DFT-PBEsol gives GaScO3 (gallium scandium oxide) (R-3, No. 148) (uniaxial strain ε = +1.5% along [11-20]) a volume per atom of 10.7 Å3/atom. Stillinger-Weber (force field) predicts that Cd2S4SeZn3 (R3m, No. 160) ((0001) in-plane biaxial strain of -1.2%) has a strain energy per atom of 2.891 meV/atom and an average in-plane stress (tensile positive) of -1.755 GPa. optB88-vdW predicts that TaTi3Si4 (tantalum titanium silicide) (Pmmm, No. 47) (remark: doubtful: it includes the strain energy of another functional's geometry) has a ΔH_f of -0.37 eV/atom. DFT-PBE predicts that Ru4Ge3Si (R3) (-1% biaxial strain in the (0001) plane) (remark: doubtful: the gap is so narrow that the bands may be crossed or inverted) has a calculated band gap E_g of 0.13 eV. DFT (LDA) predicts that HNaS (P21/m, No. 11) (remark: doubtful: it relaxed to a cell whose proportions differ from the given one's by over 8%) has a volume per atom of 15.5 Å3/atom. DFT-PBE gives a two-dimensional structure of ZrSnS4 (zirconium tin sulfide) (remark: without LO-TO splitting) a highest-frequency Γ mode without LO–TO splitting of 335 cm-1. PET-OMAD-S (machine-learned potential) gives GeN8Si5 (Pm, No. 6) ((010) in-plane biaxial strain of -2%) a volume per atom of 10.5 Å3/atom. DFT-r2SCAN predicts that La2FeAlO6 (lanthanum iron aluminum oxide) (Fm-3m, No. 225) has a magnetic moment of 0.50 μB per atom. DFT-PBE predicts that the Lu-Mn-Ga compound Lu4MnGa12 (Im-3m, No. 229) has a ΔH_f of -0.47 eV/atom. PET-OMat-S (machine-learned potential) predicts that In2BiSbTe4 (C2/m) has a volume per atom of 34.2 Å3/atom. DFT-PBEsol gives a two-dimensional structure of CrTe2 (chromium telluride) a density of states N(E) averaged over approximately E_F ± 0.2 eV of 0.628 states/eV per atom, an electron spin polarization in an energy window around E_F of 70.34 % and a largest atomic spin magnetic moment of 2.487 μ_B. DFT-PBE predicts that Br2Cl4CsRbSn (I-4m2, No. 119) (strained +3% in shear between [100] and [001]) has a calculated band gap E_g of 2.03 eV. PBE+D3(BJ) predicts that NaLiS2 (sodium lithium sulfide) (P3m1, No. 156) ((0001) in-plane biaxial strain of -1.5%) (remark: doubtful: the differences between the cells may be largely numerical noise or rounding) has an electron effective mass m* of 0.49 m_0. PET-OMat-S (machine-learned potential) gives α-Si2W a volume per atom of 13.7 Å3/atom. Experimentally, Si2W (I4/mmm) has a volume of 13.48 Å³/atom (diffraction). SevenNet-l3i5 (machine-learned potential) gives cubic Li2S (+3.6% biaxial strain parallel to (110), zero out-of-plane strain) a strain energy per atom of 11.08 meV/atom and an average in-plane stress (tensile positive) of 2.877 GPa. DFT-PBEsol predicts that Rb4PtPdC4 (rubidium platinum palladium carbide) (P-3m1, No. 164) ((0001) in-plane biaxial strain of -1.5%) has a cell length a of 5.259 Å, a unit-cell parameter c of 10.45 Å, a density ρ of 4.589 g/cm³, a ⟨d_NN⟩ of 2.137 Å, a shortest Pt nearest-neighbour distance of 1.967 Å and a maximum distance from Pt to its first-shell neighbors of 1.967 Å. DFT-PBEsol gives ScGaN2 (R-3m) (remark: without LO-TO splitting) a highest-frequency Γ mode without LO–TO splitting of 638 cm-1. DFT-r2SCAN gives Ti2Ru4PtAl3 (R3m) (+3% uniaxial strain along [0001]) a density of states N(E) averaged over approximately E_F ± 0.2 eV of 0.331 states/eV per atom, a strain energy per atom of 10.29 meV/atom and an axial stress under uniaxial loading (tensile positive) of 7.949 GPa. AM05 predicts that ZrTiH2 (Pmmm) has a volume per atom of 11.2 Å3/atom. optB88-vdW gives Y3InC (yttrium indium carbide) (Pm-3m, No. 221) a softest optical mode frequency at q = 0 (negative if unstable) of 96.80 cm-1. DFT (LDA) gives a two-dimensional structure of Ga2SeTe2 (keeping the Sc2SeTe2 lattice) a softest optical mode frequency at q = 0 (negative if unstable) of -87.28 cm-1. DFT-r2SCAN predicts that GeNi3Si4 (R3, No. 146) has a density of states N(E) averaged over approximately E_F ± 0.2 eV of 0.383 states/eV per atom. DFT-PBEsol gives HfNb2TiO8 (Cmm2) (+3% uniaxial strain along [001]) a maximum distance from Hf to its first-shell neighbors of 2.101 Å and an average strain perpendicular to the loading direction of -1.050 %. DFT-PBEsol gives O2Si (C2, No. 5) a calculated minimum direct band gap of 5.659 eV. In experiments on O2Si (P42/mnm), the optical gap is 8.75 eV (single crystal, 290 K, optical absorption threshold). DFT (LDA) predicts that InAlP2 (indium aluminum phosphide) (R3m, No. 160) has a volume per atom of 22.3 Å3/atom. PW91 gives VNbO4 (vanadium niobium oxide) (P21/c, No. 14) (moments aligned ferromagnetically) a magnetic moment of 0.33 μB per atom. DFT-PBEsol predicts that the V-Zr compound VZr (Pm-3m, No. 221) (uniaxial strain ε = -1.2% along [001]) has a magnetic moment of 0.00 μB per atom. WC gives VHf2NbO8 (vanadium hafnium niobium oxide) (Cmm2, No. 35) a calculated band gap E_g of 0.00 eV. MACE-MPA-0 (machine-learned potential) gives Mn2Si5 (manganese silicide) (P4/mmm, No. 123) a softest optical mode frequency at q = 0 (negative if unstable) of 48.80 cm-1. MACE-MPA-0 (machine-learned potential) predicts that Ti2NbTa2C5 (R3m) (-3% uniaxial strain along [0001], other dimensions held) has a strain energy per atom of 17.93 meV/atom and an axial stress under uniaxial loading (tensile positive) of -18.07 GPa. MACE-MPA-0 (machine-learned potential) predicts that MnCrGa2 (Fm-3m) has a ΔH_f of -0.03 eV/atom. DFT-PBEsol gives NbZr2O6 (Immm) (-2.4% biaxial strain in the (001) plane) a density of states N(E) averaged over approximately E_F ± 0.2 eV of 0.580 states/eV per atom.